formula  symmetry  case  method  remark  volume [Å³/atom]  expt.
cubic Sc3FeO  Pm-3m  under biaxial strain of -0.5% in the (111) plane  GGA-PBEsol  -  15.6  -
orthorhombic CoPt  Pmma  -  GGA-PBEsol  not the ground state  12.9  CoPt (P4/mmm): volume = 13.34 Å³/atom (diffraction)
orthorhombic BaScLiSSe2  Cmcm  under biaxial strain of +2% in the (100) plane  GGA-PBEsol  -  23.2  -
orthorhombic Sb2Te5  Fdd2  -  r²SCAN  -  43.4  -
tetragonal VPdNi2Ge2  P4mm  at a pressure of 5 GPa  r²SCAN  -  13.0  -
GePb2Te3  P-3m1  at 4 GPa  HSE  -  29.4  -
hexagonal ZrAu2Al  P63/mmc  -  PET-OMat-S (machine-learned potential)  -  18.8  -
chalcopyrite MgSiAs2  I-42d  under biaxial strain of +3% in the (001) plane  r²SCAN  -  23.7  -
orthorhombic WCo2B4  Immm  -  r2SCAN+rVV10  -  8.1  -
trigonal SnGe3C2  P3m1  at a pressure of 5 GPa  r²SCAN  -  16.2  -
ZrAsSe  Immm  -  MS-PBEl  -  20.6  -
orthorhombic NbW2Mo9  Immm  -  HSE  -  15.6  -
Li2Ga2S3Se  C2  -  HSE  -  20.8  -
monoclinic In4GeO8  C2/m  -  r²SCAN  -  13.3  -
hexagonal AlS  P63/mmc  at a pressure of 6 GPa  r2SCAN+rVV10  -  19.3  -
tetragonal AgIn3As2S2  P-4m2  at a pressure of 4.5 GPa  optPBE-vdW  -  25.7  -
VS  P-6m2  -  DFT-LDA  -  12.4  VS (P63/mmc): volume = 14.21 Å³/atom (diffraction)
B2 CoAl  Pm-3m  under biaxial strain of +2% in the (111) plane  MS-PBEl  -  11.7  -
W2O2I5Br3  P1  -  r2SCAN+rVV10  -  29.4  -
trigonal Nb2Si3C5  P3m1  -  r²SCAN  -  11.9  -
orthorhombic InAl2NAs2  Imm2  -  r2SCAN+SOC  -  19.7  -
tetragonal SrMg2Bi2  I4/mmm  -  GGA-PBEsol  -  30.2  -
Al3GaS4Se2  Cm  -  HSE  -  24.8  -
trigonal RbPtO6Cl  P312  -  optB88-vdW  -  15.1  -